Crystal & Space group & Functional & Result & measured \\
\hline
L12-ordered Fe3Pt & - & AM05 & net magnetic moment 2.03 μB per atom & saturation moment per atom 2.15 μB \\
Ca2HFCl2 & P-4m2 & DFT-HSE06 & calculated smallest direct gap 5.753 eV; hole mass (harmonic mean over directions) 1.345 m_e & - \\
KCO2H & Cmcm & DFT-r2SCAN & lowest optical phonon at the zone centre (negative if imaginary) 74.89 cm⁻¹; mean electronic relative permittivity 2.184; long-wavelength refractive index (mean over directions) 1.478 & - \\
ordered CsNa0.5Li0.5Te0.25Se0.75 & Fmm2 & DFT-HSE06 & calculated band gap 3.07 eV & - \\